Simulation summary

crystal; space group; system; theory; remark; result; measured
MoAs; Pnma, orthorhombic; using the FeAs cell parameters; DFT-PBEsol; -; density of states within about 0.2 eV of the Fermi energy 0.422 states/eV per atom; -
Cu2TeS4; -; free-standing 2D crystal; DFT (LDA); doubtful: the gap is so narrow that the bands may be crossed or inverted; calculated band gap 0.09 eV; -
Ga4Te2SeS; P3m1, trigonal; -; DFT (LDA); -; "c33 31.45 GPa; c44 8.94 GPa; VRH Poisson's ratio 0.273"; -
InGa4AlP6; P3m1, trigonal; -; HSE06@PBE; -; calculated band gap 1.80 eV; -
LaYCr2O6; R3, rhombohedral; -; RPBE; -; magnetization M 0.00 Bohr magnetons per atom; -
SnSi3C4; P-43m, cubic; 4 GPa; DFT-PBE; -; calculated band gap 1.77 eV; -
zinc blende BeS; -; uniaxial strain ε = -0.75% along [001]; GW (G0W0@PBE); -; calculated band gap 4.49 eV; unstrained BeS (F-43m): band gap = 5.5 eV
1T-TaSe2; P-3m1; -; optB88-vdW; -; incompressibility 40 GPa; TaSe2 (phase not stated): bulk modulus = 44 GPa
HfO2; Pca2_1, orthorhombic; uniaxial strain ε = -1% along [100]; DFT-PBEsol; -; "maximum distance from Hf to its first-shell neighbors 2.212 Å; average strain perpendicular to the loading direction 0.269 %"; -
W6AlSiC4; P-6m2, hexagonal; -; DFT-PBEsol; -; density of states within about 0.4 eV of the Fermi energy 0.606 states/eV per atom; -
Hg3STe2; P3m1, trigonal; uniaxial strain ε = +0.75% along [0001]; DFT (LDA); -; "total energy per atom referenced to zero strain 0.316 meV atom⁻¹; uniaxial stress (tension positive) 0.456 GPa"; -
2H-AlN; -; +2% biaxial strain parallel to (0001), zero out-of-plane strain; DFT-PBE; -; "frequency of the lowest Γ-point optical mode (negative values denote imaginary frequencies) 239.8 cm^-1; average high-frequency dielectric constant 4.647"; unstrained AlN (P63mc): electronic permittivity = 4.6
YMn4Ni3O12; Im-3, cubic; -; DFT (r2SCAN); -; magnetization M 0.35 Bohr magnetons per atom; -
In2TeSe; R3m, rhombohedral; -; PET-OMat-S+D3(BJ) (machine-learned potential); -; formation enthalpy -0.37 eV atom⁻¹; -
PbSiSb2; R3m; -; PET-OMAD-S (machine-learned potential); doubtful: it includes the strain energy of another functional's geometry; formation enthalpy 0.26 eV atom⁻¹; -
Sr3DyMn2O8; Amm2, orthorhombic; -; PBE+U; -; average volume per atom 13.3 Å³/atom; -
Mo3Nb3CN5; P4mm; -; PET-OMat-S (machine-learned potential); -; frequency of the lowest Γ-point optical mode (negative values denote imaginary frequencies) 39.35 cm^-1; -
Pb3SnTi2O9; P4mm, tetragonal; -1.5% equibiaxial strain in (001); DFT-PBEsol; -; lattice strain Δd/d_0 of the (001) planes 5.155 %; -
AuMn; Pm-3m; -; DFT-PBEsol; -; average volume per atom 15.4 Å³/atom; -
Fe2PtNi; I4/mmm; -; DFT (r2SCAN); -; magnetization M 1.79 Bohr magnetons per atom; -
In2PAs; P-4m2, tetragonal; +1.6% equibiaxial strain in (110); PET-MAD-S 1.6+D3(BJ) (machine-learned potential); -; average volume per atom 27.0 Å³/atom; -
MnBi2Te4; R-3m, rhombohedral; -; PBE+D3(BJ); -; "a 4.280 Å; c 40.34 Å; ρ 7.655 g cm⁻³; mean nearest-neighbour (NN) spacing 2.975 Å; minimum first-shell coordination distance d_min of Te 2.887 Å; maximum distance from Te to its first-shell neighbors 3.040 Å"; a = 4.324, c = 40.888 Å (295 K, X-ray powder diffraction)
Si6GeSn5; P3m1; -; DFT-PBE; -; incompressibility 57 GPa; -
WC-type NbN; P-6m2, hexagonal; +2.25% equibiaxial strain in (0001); SCAN; -; "density of states within about 0.2 eV of the Fermi energy 0.102 states/eV per atom; total energy per atom referenced to zero strain 24.62 meV atom⁻¹; mean in-plane stress (negative in compression) 15.89 GPa"; -
Li2CuTi; P4/mmm, tetragonal; 16 GPa; DFT-PBEsol; doubtful; magnetization M 0.08 Bohr magnetons per atom; -
Hf3Zr5N8; P-6m2; P-6m2 order with 38% unlike pairs; DFT-PBEsol; -; density of states within about 0.4 eV of the Fermi energy 0.255 states/eV per atom; -
YScInN3; Imm2, orthorhombic; -; DFT-PBEsol; doubtful; directionally averaged hole effective mass (harmonic mean) 0.649 m_0; -
elpasolite Cs2NaLaCl6; Fm-3m; -; DFT (r2SCAN); -; calculated direct band gap 5.380 eV; -
Sr2CdFeO4; I4/mmm, tetragonal; -; BLYP; -; magnetization M 0.37 Bohr magnetons per atom; -
Mg3Hf2O7; Cmc2_1, orthorhombic; -; LAK; -; calculated band gap 5.51 eV; -
InGaSe2; P-3m1, trigonal; +2.4% equibiaxial strain in (0001); PBE+D3(BJ); -; "total energy per atom referenced to zero strain 7.878 meV atom⁻¹; mean in-plane stress (negative in compression) 1.851 GPa"; -
Au2GeS3; Imm2; -; DFT (LDA); doubtful: it includes the strain energy of another functional's geometry; formation enthalpy -0.11 eV atom⁻¹; -